{"compound": "ScNiPdSn", "space_group": "F-43m", "method": "r2SCAN", "remark": "metallic, and in good metals electrons carry most of the heat", "bulk-to-shear modulus ratio": 3.25, "speed of longitudinal sound waves [km/s]": 4.83, "sound velocity vT (shear mode) [km/s]": 2.26, "average speed of sound [km/s]": 2.54, "Debye temperature [K]": 298, "amorphous limit of the lattice thermal conductivity [W/m-K]": 0.81}
{"compound": "C14H20CoCuN4O12", "space_group": "P-1", "method": "r²SCAN+rVV10", "bulk-to-shear modulus ratio": 3.35, "speed of longitudinal sound waves [km/s]": 4.15, "sound velocity vT (shear mode) [km/s]": 1.92, "average speed of sound [km/s]": 2.16, "Debye temperature [K]": 310, "amorphous limit of the lattice thermal conductivity [W/m-K]": 1.0}
{"compound": "potassium strontium bromide K2Sr3Br8", "space_group": "C2/m", "method": "r²SCAN+rVV10", "bulk-to-shear modulus ratio": 3.36, "speed of longitudinal sound waves [km/s]": 2.54, "sound velocity vT (shear mode) [km/s]": 1.17, "average speed of sound [km/s]": 1.32, "Debye temperature [K]": 115, "amorphous limit of the lattice thermal conductivity [W/m-K]": 0.23}
{"compound": "Ta2S", "space_group": "P4/nmm", "method": "r²SCAN+rVV10", "remark": "metallic, and in good metals electrons carry most of the heat", "bulk-to-shear modulus ratio": 1.47, "speed of longitudinal sound waves [km/s]": 3.93, "sound velocity vT (shear mode) [km/s]": 2.35, "average speed of sound [km/s]": 2.60, "Debye temperature [K]": 302, "amorphous limit of the lattice thermal conductivity [W/m-K]": 0.73}
{"compound": "gamma-TeO2", "space_group": "P212121", "method": "r2SCAN", "bulk-to-shear modulus ratio": 0.95, "speed of longitudinal sound waves [km/s]": 3.45, "sound velocity vT (shear mode) [km/s]": 2.28, "average speed of sound [km/s]": 2.50, "Debye temperature [K]": 296, "amorphous limit of the lattice thermal conductivity [W/m-K]": 0.71, "measured": "TeO2 (P41212): transverse speed of sound = 0.617 km/s (slow shear mode); TeO2 (P43212): mean speed of sound = 1.907 km/s (single crystal, 303 K); TeO2 (tetragonal, P41212): longitudinal speed of sound = 3.512 km/s (298 K, Hill average from single-crystal constants, ultrasonic pulse), Debye temperature = 232 K (single crystal, calorimetric, low-temperature limit, from heat capacity at 0.06-0.28 K, relaxation calorimetry)"}
{"compound": "barium copper germanide BaCu2Ge", "space_group": "P63/mmc", "method": "r2SCAN", "remark": "metallic, and in good metals electrons carry most of the heat", "bulk-to-shear modulus ratio": 2.43, "speed of longitudinal sound waves [km/s]": 3.81, "sound velocity vT (shear mode) [km/s]": 1.96, "average speed of sound [km/s]": 2.20, "Debye temperature [K]": 233, "amorphous limit of the lattice thermal conductivity [W/m-K]": 0.55}
{"compound": "thorium tin nitride Th3SnN3", "space_group": "C2/m", "method": "r2SCAN", "remark": "metallic, and in good metals electrons carry most of the heat", "bulk-to-shear modulus ratio": 2.37, "speed of longitudinal sound waves [km/s]": 4.25, "sound velocity vT (shear mode) [km/s]": 2.21, "average speed of sound [km/s]": 2.47, "Debye temperature [K]": 263, "amorphous limit of the lattice thermal conductivity [W/m-K]": 0.61}
{"compound": "nickel boride Ni5B16", "space_group": "Pmma", "method": "r2SCAN", "remark": "metallic, and in good metals electrons carry most of the heat", "bulk-to-shear modulus ratio": 1.55, "speed of longitudinal sound waves [km/s]": 9.68, "sound velocity vT (shear mode) [km/s]": 5.70, "average speed of sound [km/s]": 6.32, "Debye temperature [K]": 968, "amorphous limit of the lattice thermal conductivity [W/m-K]": 3.1}